* L12 NbRh3, under biaxial strain of -1.5% in the (110) plane: PET-OMat-S (machine-learned potential) (remark: without LO-TO splitting) highest zone-center phonon frequency 229 cm⁻¹
* Mg3Cd2HgTe6 (space group P3m1): LDA mean electron effective mass 0.08 electron masses
* ordered Mg0.5Zn0.5Te (space group P-4m2, No. 115), -2.4% [001] uniaxial strain: GGA-PBEsol (remark: without LO-TO splitting) highest zone-center phonon frequency 273 cm⁻¹
* Mg6HfO8 (space group Fm-3m): GGA-PBEsol (remark: doubtful) hole mass (harmonic mean over directions) 1.916 m_e
* HfZr2SiC4 (space group P3m1, No. 156), under biaxial strain of +1.5% in the (11-20) plane: r²SCAN volume 15.1 Å³ per atom
* In5AlP4As2 (space group P3m1, No. 156): HSE (remark: doubtful: it includes the strain energy of another functional's geometry) formation energy -0.21 eV per atom
* ScInAl2N4 (space group C2/m, No. 12): MACE-MPA-0 (machine-learned potential) formation energy -0.95 eV per atom
* Mo3Ag (space group P2/m, No. 10): HSE transverse speed of sound in a polycrystal 2.686 km/s, elastic Debye temperature 356.6 K
* tellurium(VI) oxide (space group R-3c, No. 167), +3% [0001] uniaxial strain: OFR2 theoretical smallest direct gap 1.251 eV
* BaPdCdGa (space group R3m), +2% uniaxial strain along [0001]: vdW-DF3-opt2 density of states within about 0.2 eV of the Fermi level 0.649 states/eV per atom, mean Fermi velocity 4.643 10⁵ m/s
* PtTeO4 (space group I-4): SCAN mean electron effective mass 0.63 electron masses
* Zr2WIn (space group P4/mmm): HISS lowest optical phonon at the zone centre (negative if imaginary) 117.8 cm⁻¹
* Rh2O3(II)-type diindium trioxide, under biaxial strain of +1.5% in the (010) plane: r²SCAN (remark: without LO-TO splitting) highest zone-center phonon frequency 600 cm⁻¹ [experimental value: unstrained In2O3 (cubic bixbyite, Ia-3): highest zone-centre phonon = 628 cm⁻¹ (powder, 300 K, Raman scattering)]
* KAcSeTe (space group R3m, No. 160): GGA-PBEsol (remark: without LO-TO splitting) highest zone-center phonon frequency 137 cm⁻¹
* ordered Cd0.8Hg0.2Te (space group R3m, No. 160): PET-MAD-S 1.6 (machine-learned potential) lowest optical phonon at the zone centre (negative if imaginary) 10.53 cm⁻¹
* Nb2TaMo2 (space group I4/mmm, No. 139): r²SCAN density of states within about 0.2 eV of the Fermi level 0.770 states/eV per atom, Drude plasma energy (mean over directions) 7.560 eV, Drude plasma energy (in the basal plane) 7.889 eV, Drude plasma energy (along c) 6.853 eV, resistivity times mean free path, ρλ (mean over directions) 6.335 10⁻¹⁶ Ω m², resistivity times mean free path, ρλ (in the basal plane) 5.893 10⁻¹⁶ Ω m²
* LiCa2PSe (space group P4/mmm, No. 123), under biaxial strain of -1.5% in the (001) plane: r²SCAN strain normal to the (001) plane 0.103 %
* YScCu2O2Te2 (space group P4mm, No. 99), in the unit cell of YScCu2O2Se2: HSEsol theoretical smallest direct gap 2.576 eV
* MoCuAl4 (space group I4/mmm, No. 139): EAM (force field) (remark: without LO-TO splitting) highest zone-center phonon frequency 294 cm⁻¹
* Hf4CoPd (space group P4/mmm, No. 123): GGA-PBEsol net magnetic moment 0.07 μB per atom
* Cu3Zn (space group I4/mmm, No. 139): HSE formation energy -0.08 eV per atom [experimental value: Cu3Zn (phase not stated): formation enthalpy = -0.0781 eV/atom (298 K)]
* MoNAs (space group C2/m, No. 12): r²SCAN formation energy 0.02 eV per atom
* Zr2Co2Ag (space group Immm, No. 71), under biaxial strain of -1.5% in the (001) plane: optB88-vdW+SOC net magnetic moment 0.08 μB per atom
* TaNbRu3Co3 (space group P4mm, No. 99): r²SCAN theoretical band gap 0.00 eV